hybrid DFT (HSE06) gives In3Ga2As5 (R3m) a calculated energy gap of 0.4 eV.
PW91 predicts that VTiO₄ (I4̄m2, no. 119) ((001)-plane biaxial strain: +1.2%) has a magnetization M of 0.2 μ_B/atom.
WC gives HFeS₂ (Pnnm, no. 58) a V/N of 12 Å³/atom.
DFT (PBEsol) predicts that TaW₇ (C2/m, no. 12) has a V/N of 16 Å³/atom.
PET-OMAD-S (machine-learned potential) predicts that Cu₄KAs₂ (R3̄m, no. 166) ((0001)-plane biaxial strain: -1.5%) has a V/N of 17 Å³/atom.
PET-OMAD-S (machine-learned potential) gives Al₂In₄N₅P (Cm, no. 8) ((001)-plane biaxial strain: +3.6%) an elastic strain energy of 27.55 meV/atom and an average in-plane stress (tensile positive) of 7.838 GPa.
DFT (PBE) predicts that Ni₃Pt₂CoFe₂ (Pmm2, no. 25) has a magnetization M of 1.3 μ_B/atom.
vdW-DF-C09 gives MnBr₂ (manganese(II) bromide) (C2/m, no. 12) (P = 1.5 GPa) a calculated energy gap of 1.4 eV. As measured, MnBr2 (P-3m1) has a band gap of 4.4 eV (film, 1 layer, 1.7 K, scanning tunnelling spectroscopy).
DFT (PBEsol) gives ZnNaAs (P4/nmm, no. 129) a K0 of 42 GPa.
DFT (PBEsol) gives Cu6GaAlF12 (R-3m) (remark: doubtful) a near-Fermi-level density of states (DOS, window half-width ≈ 0.4 eV) of 0.248 states/eV per atom.
DFT (PBE) gives Rb2CdSnBr6 (P4/mmm) an E_f of -1.3 eV atom⁻¹.
PET-OMat-S (machine-learned potential) gives Lu2CdSe4 (Fd-3m) (+0.5% biaxial strain in the (110) plane) a V/N of 28 Å³/atom.
SevenNet-l3i5 (machine-learned potential) gives AlGa₂InO₆ (R3, no. 146) a K0 of 187 GPa.
DFT (PBE) gives Ta₂Si₃C₂Ge₃ (R3m, no. 160) a V/N of 16 Å³/atom.
hybrid DFT (HSE06) gives ZnIn6GeN8 (P3m1) (+2.25% shear strain between [1-100] and [0001]) a calculated energy gap of 0.6 eV.
PBE+D3(BJ) predicts that Mo₄S₅Se₃ (P3m1, no. 156) ((0001)-plane biaxial strain: -2.4%) has a V/N of 17 Å³/atom.
DFT (PBEsol) predicts that GaInN₂ (P4̄m2, no. 115) has a calculated energy gap of 0.3 eV. As measured, In0.5Ga0.5N (alloy, wurtzite, P63mc) has a band gap of 1.75 eV (film, 295 K, optical absorption).
DFT (PBE) predicts that SnCdSiGeO₇ (P1, no. 1) ((001)-plane biaxial strain: -2%) has an a-axis lattice constant of 4.715 Å, a cell parameter along the b axis of 5.436 Å, a length of lattice vector c of 5.713 Å, a ρ of 5.273 g/cm³, a ⟨dNN⟩ of 1.764 Å and a min. O–1NN distance of 1.615 Å.
DFT (r2SCAN) gives Ir₂Co₃Cr₃ (P6̄m2, no. 187) a V/N of 12 Å³/atom.
DFT (PBE) predicts that InAuSTe (R3m, no. 160) (in the unit cell of AuGaSTe) has a ⟨dNN⟩ of 2.531 Å and a mean radius of the first coordination shell around the indium site of 2.431 Å.
WC predicts that CdCuS₂ (C2/m, no. 12) has an E_f of -0.3 eV atom⁻¹.
DFT (r2SCAN) gives CrVFeO₄ (Imma, no. 74) a magnetization M of 0.1 μ_B/atom.
DFT (PBEsol) gives Co2Ag (I4/mmm) (-2.4% biaxial strain in the (001) plane) a strain component in the direction normal to (001) of 3.341 %.
DFT-LDA gives delta-niobium nitride an E_f of -1.4 eV atom⁻¹. As measured, NbN (phase not stated) has a formation enthalpy of -237.42 kJ/mol (298 K).